Crystal, Symmetry, Case, Method, Remark, Result, experiment
triclinic Bi5SbO8S, P1, -, DFT (r2SCAN), -, bulk modulus 23 GPa, -
Sr4CdHgAs4, Cm, -1% biaxial strain in the (001) plane, DFT-PBEsol, -, "energy relative to the unstrained cell 1.551 meV/atom; mean in-plane stress, positive in tension -0.899 GPa", -
trigonal Ca3Cd2 intermetallic, P-3m1, -, DFT (LDA), -, volume 29.4 Å³/atom, -
orthorhombic MnPd2PtO6 (manganese palladium platinum oxide), Cmmm, -, DFT-PBEsol, -, net moment 0.35 μB/atom, -
tetragonal Sr2OPo, P4/nmm, -, hybrid DFT (HSE06), -, energy of formation -2.24 eV/atom, -
hexagonal CaAuP (calcium gold phosphide), P63/mmc, -, rev-vdW-DF2, -, volume 20.7 Å³/atom, volume 20.47 Å³/atom (diffraction)
Be2Zn2STe3, Pmm2, -, BLYP+D4, without LO-TO splitting, top optical phonon 516 cm-1, -
HfZrCrN3, C2, -, PET-OMat-S (machine-learned potential), -, volume 11.1 Å³/atom, -